When the (010) surface of Mn3As2 (space group C2/m) (6.9 Å film) is calculated with PBEsol, the net spin moment is 1.33 Bohr magnetons per atom.

We ran RPBE on a (111)-oriented surface of cubic Co (space group No. 225) (slab thickness = 14.2 Å) and found that its net spin moment is 1.70 Bohr magnetons per atom.

We ran PBEsol on a film, in (001) orientation, of Fe3Ni2 (~13 Å slab cut parallel to {100} of the tetragonal parent structure, with Pd occupying the outermost Ni sites) and found that its net spin moment is 1.81 Bohr magnetons per atom.

We ran PBE on hexagonal CoCu (space group No. 187) and found that its net spin moment is 0.78 Bohr magnetons per atom.

We ran PBEsol on a film, in (001) orientation, of Mo2Fe (~13 Å thick ({110} of the parent cubic lattice), outermost Mo replaced by W) and found that its net spin moment is 0.67 Bohr magnetons per atom.

We ran PBEsol on hexagonal CoFe (space group No. 187) (remark: doubtful) and found that its net spin moment is 0.13 Bohr magnetons per atom. In the lab, CoFe (Pm-3m) shows a net moment of 2.42 μB/atom (at room temperature, by vibrating sample magnetometry, on an annealed powder).

We ran r2SCAN on orthorhombic K3RbNi2O4 (space group No. 38) and found that its net spin moment is 0.40 Bohr magnetons per atom.

When a (0001) film of TaCo3 (about 10 Å thick) is calculated with PBEsol, the net spin moment is 0.53 Bohr magnetons per atom.

When a (100)-oriented surface of tetragonal TiVO4 (space group No. 113) (slab thickness = 9.2 Å) is calculated with PBE, the net spin moment is 0.17 Bohr magnetons per atom.

When a (001)-oriented surface of orthorhombic LaMnSi2 (space group No. 63) (slab thickness = 10.0 Å) is calculated with r2SCAN+rVV10, the net spin moment is 0.71 Bohr magnetons per atom.

We ran LDA on a 2D sheet of monoclinic ZrVSe2Te2 (space group No. 6) (1 monolayer) and found that its net spin moment is 0.22 Bohr magnetons per atom.

When a 2D sheet of rhombohedral MnBi2Te4 (space group No. 166) (1 monolayer) is calculated with rev-vdW-DF2, the net spin moment is 0.71 Bohr magnetons per atom.

When a (001) film of CoAl2 (about 8 Å thick, with Ti for the outermost Al) is calculated with r2SCAN, the net spin moment is 0.67 Bohr magnetons per atom.

We ran r2SCAN on ilmenite NiTiO3 (space group No. 148) and found that its net spin moment is 0.40 Bohr magnetons per atom. In experiments on it, the saturation moment per atom is 0.446 μB (in a saturating field, 1.5 K, pulsed-field magnetisation).

When a (010)-oriented surface of monoclinic LiCoF4 (space group No. 14) (slab thickness = 4.8 Å) is calculated with r2SCAN (remark: not the ground state), the net spin moment is 0.67 Bohr magnetons per atom.

We ran LDA on a 2D sheet of orthorhombic FeOCl (space group No. 59) (1 monolayer) (remark: not the ground state) and found that its net spin moment is 1.24 Bohr magnetons per atom.